{"compound": "Cu2CdSiSe4", "space_group": "Pmn21", "method": "HSE06", "calculated maximum gap around the Fermi energy [eV]": 1.583, "calculated energy gap between occupied and unoccupied states [eV]": 1.583}
{"compound": "Hf2VS4Se2", "space_group": "C2/m", "system": "sheet, 2 layers", "method": "r2SCAN+D3(BJ)", "mean nearest-neighbor separation [angstrom]": 2.474, "thickness d from the bottommost to the topmost atom [angstrom]": 9.079, "mean interlayer distance [angstrom]": 5.920}
{"compound": "(10-10)-oriented CaSb surface", "space_group": "P6_3/mmc", "system": "film thickness 16.4 Å", "method": "HISS", "IP [eV]": 3.15}
{"compound": "TlMgKSiTe4", "space_group": "I222", "system": "selenium atom occupying a tellurium lattice site, 1-in-16 replacement", "method": "vdW-DF-C09", "remark": "doubtful: it includes the strain energy of another functional's geometry", "substitution energy E_sub [eV]": -0.55}
{"compound": "PtU", "space_group": "R-3m", "method": "r2SCAN", "remark": "doubtful", "volume per atom [A^3/atom]": 19.1, "expt.": "PtU (Cmcm): volume 21.93 Å³/atom (diffraction)"}
{"compound": "BaAg2Al", "system": "(11-20) film, about 11 Å thick (on the ordered crystal's own axes), with Au for the outermost Ag", "method": "r2SCAN", "DOS near EF (about ±0.2 eV) [states/eV per atom]": 0.671}
{"compound": "MnBaN3", "system": "slab model of the (100) surface, ≈8-Å-thick layer, indices in the ordered crystal's lattice basis", "method": "r2SCAN", "E_vac − EF [eV]": 3.72}
{"compound": "Ti6Ir7Al16", "space_group": "Fm-3m", "system": "neutral Ir vacancy (site 1 of 2), 29-atom cell", "method": "HSE06", "DOS near EF (about ±0.4 eV) [states/eV per atom]": 0.335}
{"compound": "Sc3AsTe2", "space_group": "C2/c", "system": "neutral vacant scandium site (site 1 of 2), 36-atom supercell", "method": "r2SCAN+rVV10+SOC", "DOS near EF (about ±0.4 eV) [states/eV per atom]": 0.487}
{"compound": "Pt2CuAl", "space_group": "I4/mmm", "system": "Sn substituting for Al, 1 in 8", "method": "MACE-MPA-0 (machine-learned potential)", "substitution energy E_sub [eV]": 1.49}
{"compound": "Y8PtGe3Te4", "space_group": "R-3m", "system": "La substituting for Y (next to 3 Ge and 3 Te), 1 in 16", "method": "PBEsol", "substitution energy E_sub [eV]": 0.11}
{"compound": "Al3Co2Nb", "space_group": "P4/mmm", "system": "neutral vacant cobalt site, 24 atoms per supercell, pure elements as reference", "method": "HSE06", "remark": "doubtful: it includes the strain energy of another functional's geometry", "formation energy [eV]": 1.00}